Computed values

## K3VO8 [I-42m]
DFT (PBEsol) results
remark: doubtful
relative permittivity ε_r (electronic contribution, averaged over directions): 2.972
long-wavelength refractive index n_∞ averaged over polarisation directions: 1.724

## rhombohedral B2NP [R3m, #160], +1.5% equibiaxial strain in (0001)
SevenNet-l3i5 (machine-learned potential) results
ΔE vs. the undeformed cell: 6.270 meV/atom
average in-plane stress (tensile positive): 7.887 GPa

## trigonal SrAg2Te2 [P-3m1, #164]
HISS+SOC results
remark: doubtful: the cell is unstable against strain in DFT
K_0: 42 GPa

## Sr2AlO3H [I4mm]
AM05 results
electron effective mass m*: 1.53 m_e

## monoclinic Ba2MgCdZn2Se6 [C2/m, #12]
DFT (LDA) results
electron effective mass m*: 0.38 m_e

## hexagonal NaTe [P63/mmc, #194]
hybrid DFT (HSE06) results
volume: 32 Å³/atom

## YZn2Ge2 [P-3m1]
DFT (LDA) results
density of states within about 0.2 eV of the Fermi energy: 0.398 states/eV per atom

## rhombohedral ScGaN2 [R-3m, #166]
DFT (PBEsol) results
electron effective mass m*: 0.34 m_e

## orthorhombic AgAlO2, uniaxial strain ∥ [001]: +1.5%
DFT (PBEsol) results
ΔE vs. the undeformed cell: 1.111 meV/atom
σ_uniaxial (tensile > 0): 1.938 GPa

## rhombohedral MnRu2Sn [R-3m, #166], at the lattice parameters of MnRu2Ga
hybrid DFT (HSE06) results
calculated band gap E_g: 0.0 eV

## rhombohedral InNiF6 [R-3, #148]
N12 results
total magnetic moment per atom: 0.1 μ_B/atom

## rhombohedral B4PAs2Sb [R3m, #160], biaxially strained by +1% in the (11-20) plane, cell otherwise fixed
GFN1-xTB (tight binding) results
calculated E_g (direct): 1.483 eV

## hexagonal CaRh3GaGe [P-6m2, #187]
optB88-vdW results
density of states within about 0.4 eV of the Fermi energy: 0.475 states/eV per atom

## hexagonal Ni2SnSb [P-6m2, #187], biaxially strained by +2.4% in the (0001) plane, cell otherwise fixed
DFT (LDA) results
density of states within about 0.2 eV of the Fermi energy: 0.541 states/eV per atom
mean Fermi speed: 6.167 10⁵ m/s

## tetragonal Al4As2PSb [I-4, #82], at the lattice parameters of Ga4As2PSb
hybrid DFT (HSE06) results
softest optical mode frequency at q = 0 (negative if unstable): 99.21 cm^-1

## tetragonal Mg2Pt [I4/mcm, #140], at the lattice parameters of Mg2Ni
WC results
density of states within about 0.2 eV of the Fermi energy: 0.242 states/eV per atom

## K3H2F [I4/mmm]
DFT (PBEsol) results
formation energy per atom: -1.0 eV atom⁻¹

## PtS-type PtO
DFT (r2SCAN) results
remark: doubtful: two programs disagree under PBEsol
lattice parameter c: 5.295 Å
observed: a = 3.04, c = 5.33 Å (B17 type)

## rhombohedral SnGe3Si6 [R3m, #160], +1.2% equibiaxial strain in (0001)
mTASK results
calculated band gap E_g: 0.9 eV

## trigonal GaAl2N3 [P3m1, #156], uniaxial strain ∥ [0001]: -3%
r²SCAN0 results
calculated band gap E_g: 5.5 eV
observed: GaAl2N3 (alloy, P63mc): band gap 4.87 eV (film, optical transmittance and reflectance)

## tetragonal NaH2N [P-421m, #113], -0.5% equibiaxial strain in (001)
DFT (LDA) results
volume: 9 Å³/atom
observed: unstrained NaH2N (Fddd): volume 11.79 Å³/atom (diffraction)

## Co2PdPtNi8 [C2/m]
r²SCAN+rVV10 results
volume: 11 Å³/atom

## orthorhombic Pd3S [Cmcm, #63]
DFT (PBEsol) results
formation energy per atom: -0.3 eV atom⁻¹

## 1T-HfSe2 [P-3m1], -1.6% uniaxial strain along [1-100]
rev-vdW-DF2 results
calculated band gap E_g: 0.3 eV
observed: unstrained HfSe2 (P-3m1): band gap 1.1 eV